DFT-PBE gives O incorporated on the N sublattice in rock-salt TiN (1 in 16) a density of electronic states g(E) within roughly 0.4 eV on either side of the Fermi level of 0.404 states/eV per atom. DFT (LDA) gives TiNiAl$_4$(010) in Amm2 (5.9 Å film) (remark: doubtful: it includes the strain energy of another functional's geometry) an E$_{surf}$ of 1.88 J m⁻². optB88-vdW predicts that NiFe(11-20) in P-6m2 (7.4 Å film) (remark: doubtful) has a density of electronic states g(E) within roughly 0.2 eV on either side of the Fermi level of 1.043 states/eV per atom and a spin polarization near the Fermi level of -68.88 %. DFT-PBE predicts that a neutral S antisite on the Se site in ordered Cd$_{0.5}$Zn$_{0.5}$S$_{0.5}$Se$_{0.5}$ in P3m1 (under +1% of biaxial strain in the (0001) plane (on the ordered crystal's own axes), 36-atom cell, from the pure elements) has a formation energy E$_f$ of -0.03 eV. PET-OMat-S (machine-learned potential) predicts that TaSi$_3$C$_4$ in P3m1 has a bulk modulus B of 199 GPa. DFT (LDA) gives Na substituting for Ca in Ca2ZnP2 in I4/mmm (1 in 10) (remark: doubtful: it includes the strain energy of another functional's geometry) a ΔE$_{sub}$ of 2.18 eV. DFT-PBEsol gives AuLiGa(110) in F-43m (14.9 Å film) an average nearest-neighbour interatomic distance of 2.553 angstrom, an extent of the slab's atomic coordinates along the surface normal of 13.30 angstrom and a shortest nearest-neighbor distance of 2.483 angstrom. DFT (LDA) predicts that the (010) surface of SiO2 in Cc (8.8 Å film) has a CBM depth below vacuum of 5.16 eV. Experiment gives SiO2 (amorphous) an electron affinity of 0.9 eV (298 K). DFT-PBE gives CrTaO$_4$(010) in Cmmm (13.1 Å film) (remark: doubtful: it includes the strain energy of another functional's geometry) an E$_{surf}$ of 0.50 J m⁻². PBE+D3(BJ) predicts that BiSbSTe$_2$ in R3m has a hole conductivity effective mass (directional harmonic mean) of 0.157 m0. PET-OMAD-S (machine-learned potential) predicts that CSi3 in P-4m2 has a mean atomic volume of 14.6 Å³/atom. DFT-PBEsol gives a (0001) slab of FeRu$_3$ (about 8 Å thick, with Pd for the outermost Fe) an electron work function of 5.26 eV. rev-vdW-DF2 predicts that a 2D sheet of graphite (C) in P6$_3$/mmc (4 layers) has an electron work function of 4.46 eV. Experiment gives C (monolayer graphene, P63/mmc) a work function of 4.62 eV (monolayer, photoemission low kinetic energy cutoff). DFT-PBEsol predicts that In$_2$NAs(11-20) in R3m (3.9 Å film) has a VBM depth below vacuum of 5.26 eV. BLYP gives ordered BeSe$_{0.5}$S$_{0.5}$ in P-4m2 a mean atomic volume of 16.4 Å³/atom. DFT-PBEsol predicts that Ti incorporated on the vanadium sublattice in VNbS$_4$ in P-6m2 (1 in 4) has a density of electronic states g(E) within roughly 0.4 eV on either side of the Fermi level of 0.589 states/eV per atom, a spin polarization near the Fermi level of 5.72 %, a net magnetic moment of the simulation cell (spin only) of 3.023 μ_B and a highest spin magnetic moment among all atomic sites of 0.758 μ_B.